{"formula": "Sc2PdAg", "sg": "Fm-3m", "xc": "r2SCAN", "300 K resistivity of 8-nm-wide square nanowires calculated with the r²SCAN functional [micro-ohm cm]": 25.8}
{"formula": "BAsSe3", "sg": "C2/m", "xc": "r²SCAN+rVV10", "shear elastic modulus [GPa]": 18, "modulus of elasticity [GPa]": 44}
{"formula": "spinel ZnGa2O4", "sg": "Fd-3m", "case": "temperature: 300, bands: hse06, carriers: electrons, doping: 19", "xc": "derived from HSE06 and from r²SCAN's bands fitted to HSE06's (with spin-orbit coupling)", "calculated electronic band gap E_g with SOC included [eV]": 4.40}
{"formula": "CsSnTeF", "sg": "P4mm", "xc": "HSE06 with spin-orbit coupling", "Rashba-like share of the spin pattern at the top of the valence band (HSE06 hybrid functional) [%]": 46}
{"formula": "KMgCrO4F", "sg": "Pna2_1", "xc": "r2SCAN", "ρ [g cm⁻³]": 2.68, "decomposition energy ΔE_d (compound minus competing phases) [meV per atom]": -1, "cohesive energy per atom [eV/atom]": 4.80}
{"formula": "ordered Na1.5Li1.5Ge", "sg": "P6_3/mcm", "xc": "r²SCAN, for the best-conducting or the mean polarisation", "lowest plasmon resonance energy (max-conductivity or avg. polarization) [eV]": 10.87}
{"formula": "TiNbO4", "sg": "I4_1md", "xc": "HSE06, on the structure from r²SCAN+U, of the electrons alone, at long wavelengths", "HSE06 refractive index": 2.415, "HSE06 birefringence": 0.308}
{"formula": "ScTiAl6", "sg": "Fm-3m", "case": "spin-orbit: if heavy", "xc": "linear response in r²SCAN", "λ_e-ph": 0.26}
{"formula": "Cs3Ti2O2Br7", "sg": "Cmcm", "xc": "r2SCAN", "E_form [eV/atom]": -2.09}
{"formula": "Cs2VSbO6", "sg": "Pnma", "case": "temperature: 300", "xc": "derived from AMSET without the carriers' screening of phonons (r²SCAN's bands fitted to HSE06's, with spin-orbit coupling), and from the phonons' Boltzmann equation (r²SCAN)", "n-type zT_max at 900 K with κ_lat extrapolated from 300 K": 0.25}
{"formula": "OsSi2", "sg": "Cmce", "xc": "r2SCAN", "atomic volume [Å^3/atom]": 14.1}
{"formula": "YSbO3", "sg": "Pnma", "xc": "r²SCAN+rVV10", "dn_avg/dP [10⁻³ per GPa]": 6.11, "maximum stress-optic coefficient [per TPa]": 2.51, "maximum M_2 (longitudinal acoustic mode) [10⁻¹⁵ s³/kg]": 3.05, "highest value of the Brillouin figure n⁷p²/(ρv) [10⁻⁹ m² s/kg]": 182}
{"formula": "Sc2O3", "sg": "R-3c", "case": "temperature: 900, bands: hse06, carriers: electrons, doping: 19", "xc": "AMSET without the carriers' screening of phonons (r²SCAN's bands fitted to HSE06's, with spin-orbit coupling)", "AMSET-calculated electron mobility μ_e at 900 K [cm²/Vs]": 1, "AMSET electron mobility along the second-best axis at 900 K [cm²/Vs]": 1, "relative contribution of polar optical phonons to electron scattering in the pure crystal at 900 K [%]": 99, "polar optical phonon scattering rate of electrons in the pure crystal at 900 K [per ps]": 810.1, "AMSET carrier mobility at an n-type doping level of 10¹⁹ cm⁻³ and T = 900 K [cm²/Vs]": 1, "electron conductivity σ_n at 900 K (10¹⁹ electrons/cm³, AMSET) [S/cm]": 1}
{"formula": "RhGa3", "sg": "Cmcm", "measured": "RhGa3 (P42/mnm): formation enthalpy -179.6 kJ/mol, or -0.4654 eV/atom (powder, high-temperature direct synthesis calorimetry)", "xc": "r2SCAN", "E_form [eV/atom]": -0.45}
{"formula": "rhombohedral LaAlO3", "sg": "R-3c", "measured": "static permittivity 24 (single crystal, 300 K, at 10 GHz)", "xc": "r²SCANh", "static dielectric constant ε_0": 25.9}
{"formula": "FeZrTe", "sg": "F-43m", "case": "temperature: 600, bands: hse06, doping: 21", "xc": "Boltzmann transport at a constant relaxation time (r²SCAN's bands fitted to HSE06's, with spin-orbit coupling)", "CRTA Seebeck coefficient α at a p-type doping level of 10²¹ cm⁻³ and 600 K [μV K⁻¹]": 166, "conductivity mass for p-type doping of 10²¹ cm⁻³ at 600 K [m_0]": 0.96, "Fermi surface complexity factor at a hole concentration of 10²¹ cm⁻³ and 600 K": 7.1, "maximum p-type power factor at 600 K (τ = 10 fs) [μW/(cm K²)]": 80.8, "maximum p-type power factor along the best axis at 600 K (τ = 10 fs) [μW/(cm K²)]": 80.8, "ratio of the maximum p-type power factor along the best axis to the worst-axis power factor at the same carrier concentration and 600 K": 1.0}